Simulation summary

Compound; Symmetry; measured; Theory; Remark; Result
C15b CaMgNi4(110) slab; -; -; r2SCAN; -; work function Φ 3.55 eV
orthorhombic strontium hafnate; No. 62; formation enthalpy -1784 kJ/mol (298 K, Kubaschewski's thermochemical tables); r2SCAN; -; enthalpy of formation -3.65 eV per atom
Ag2Al2SeTe3; No. 5; -; HSEsol; without LO-TO splitting; highest-frequency Γ mode without LO–TO splitting 348 1/cm
Cu8In; No. 139; -; r2SCAN; -; "volumetric mass density 9.19 g/cc; decomposition energy ΔEd (compound minus competing phases) 32 meV per atom; crystal binding energy relative to isolated atoms 3.71 eV per atom; density of states at the Fermi level 0.30 per eV per atom"
Cu2GeTe4Zn; No. 82; -; HSE06+D3; -; net spin moment 0.00 μB/atom
FeTi3; No. 71; -; r2SCAN; -; enthalpy of formation -0.08 eV per atom
LiBa4CuO4(CO3)2; I-42m; -; HSE06; -; net spin moment 0.00 μB/atom
Ca2MnO5Ti; No. 46; -; harmonic phonons (r2SCAN+U, with PBEsol+U's Born charges); -; "lowest ω_opt(Γ) (r2SCAN+U, < 0 if imaginary) 15 1/cm; highest Γ-point phonon frequency without LO-TO splitting (r2SCAN+U) 807 1/cm; min ωph(q) over cell-doubling q (r2SCAN+U, < 0 if imaginary) 6 1/cm; imaginary soft-mode frequency from r2SCAN with a Hubbard U correction (most negative value, 0 if none) 0 1/cm; maximum phonon frequency (r2SCAN+U) 807 1/cm; centroid of the r2SCAN+U phonon DOS 325 1/cm"
CaPr2Cu4P4; C2/m; -; r2SCAN; only rough, in a semimetal; Ep,mid/Ep,max of the three principal plasma energies 0.94
chalcopyrite zinc silicon phosphide; No. 122; -; AMSET without the carriers' screening of phonons (r2SCAN's bands fitted to HSE06's, with spin-orbit coupling); -; "POP share of the total hole scattering rate at 900 K (pure crystal) 86 %; p-type power factor anisotropy at 900 K (AMSET, best-axis peak over worst-axis value at the same doping) 1.0; doping-optimised p-type AMSET power factor along the most favourable axis at 900 K 58.6 μW/(cm K²); p-type conductivity at p = 10¹⁹ cm⁻³ and 900 K (AMSET) 47 S/cm; AMSET-calculated mobility at 900 K for a hole concentration of 10¹⁹ cm⁻³ 30 cm²/(V s)"
I4KLa; No. 13; -; r2SCAN; -; net spin moment 0.00 μB/atom
Al5BaCuPd; No. 99; -; r2SCAN; -; net spin moment 0.00 μB/atom